cubic BaO3Ru
functional: r2SCAN+rVV10
calculated band gap Eg: 0.0 eV

hcp Fe (No. 194), +3.38% shear, axes [1-100] and [11-20]
functional: DFT-r2SCAN
calculated band gap Eg: 0.0 eV
lab value: unstrained Fe (Im-3m): band gap 0 eV (a metal, no gap)